First-principles data

RhYLiSb (space group F-43m, No. 216); PBEsol; electron effective mass: 0.39 electron masses
Cu₄AgRh₃ (space group Cm, No. 8); HSE06; density of states within about 0.2 eV of the Fermi level: 0.664 states/eV per atom
In₄BN₄Sb (space group R3m, No. 160); optB88-vdW; density of states within about 0.2 eV of the Fermi level: 0.128 states/eV per atom
Pb3Zn5S8 (space group P3m1); PET-OMat-S (machine-learned potential) (remark: without LO-TO splitting); highest zone-center phonon: 307 cm⁻¹
C₄H₁₂Br₆O₄Ta₂ (space group P-1, No. 2), at 0.5 GPa; HSE12+SOC (remark: doubtful); hole mass (harmonic mean over directions): 4.871 m_e
lithium carbodiimide (space group I4/mmm, No. 139), -1% biaxial strain in the (001) plane; HSE06@PBE; calculated smallest direct gap: 4.868 eV
Ni₅Ir (space group P-62m, No. 189); HSEsol; magnetic moment: 0.8 μB per atom
Bi₄Cu₂Ag (space group R-3m, No. 166), at 1.5 GPa; PBEsol; density of states within about 0.2 eV of the Fermi level: 0.424 states/eV per atom
AlSeCl (space group Pmmn, No. 59), at 1.5 GPa; HSE06+D3; longest distance from Cl to its first shell of neighbours: 2.345 Å; change in volume: -5.743 %
C₂₈H₁₄S₂ (space group P-1, No. 2); vdW-DF3-opt1; calculated smallest direct gap: 1.433 eV
Ba2La2O5 (space group P21/c), +1.5% biaxial strain in the (001) plane, other dimensions held; PBEsol (remark: doubtful); hole mass (harmonic mean over directions): 3.934 m_e
21R-SiC (space group R3m); Tersoff (force field); volume: 10 Å³ per atom; vs experiment: SiC (P3m1): volume = 10.33 Å³/atom (diffraction)
ordered InAs₀.₄Sb₀.₆ (space group R-3m, No. 166); r2SCAN; density of states within about 0.2 eV of the Fermi level: 0.548 states/eV per atom
C₄H₈N₁₀O₈ (space group P-1, No. 2); r²SCAN+D3(BJ) (remark: without LO-TO splitting); highest zone-center phonon: 3472 cm⁻¹
PtCo₄Ti (space group F-43m, No. 216); PBEsol; volume: 12 Å³ per atom
Sr3CaO4 (space group Cmmm); LDA; calculated band gap: 3.2 eV
MgAuPd₂ (space group P4₂/mmc, No. 131); r2SCAN; calculated band gap: 0.0 eV
SnNiAu₂ (space group P4/mmm, No. 123); r2SCAN (remark: without LO-TO splitting); highest zone-center phonon: 155 cm⁻¹
Al₆ScMg (space group P4/mmm, No. 123); PBEsol; volume: 17 Å³ per atom
C₅N₄ (space group R3c, No. 161); mTASK; calculated band gap: 7.4 eV
ordered Mg₀.₂₅Zn₀.₇₅Se₀.₅Te₀.₅ (space group P3m1, No. 156); PET-OMat-S (machine-learned potential); elastic constant C44: 11.07 GPa; Poisson's ratio (Hill average): 0.338; longitudinal speed of sound in a polycrystal: 3.696 km/s; transverse speed of sound in a polycrystal: 1.828 km/s; elastic Debye temperature: 202.0 K
YbNi2Ge2 (space group I4/mmm), +3% uniaxial strain along [001]; SevenNet-0 (machine-learned potential); energy relative to the unstrained cell: 2.313 meV/atom; uniaxial stress, positive in tension: 1.566 GPa
Tl₆Co₅Mn (space group Cmmm, No. 65), +2% biaxial strain in the (001) plane; HSE06; magnetic moment: 1.2 μB per atom
TcCaF₆ (space group P312, No. 149); PBEsol; lattice constant a: 5.215 Å; lattice constant c: 5.002 Å; density: 3.551 g/cm³; mean distance to the nearest neighbour: 1.973 Å; shortest distance from Tc to another atom: 1.932 Å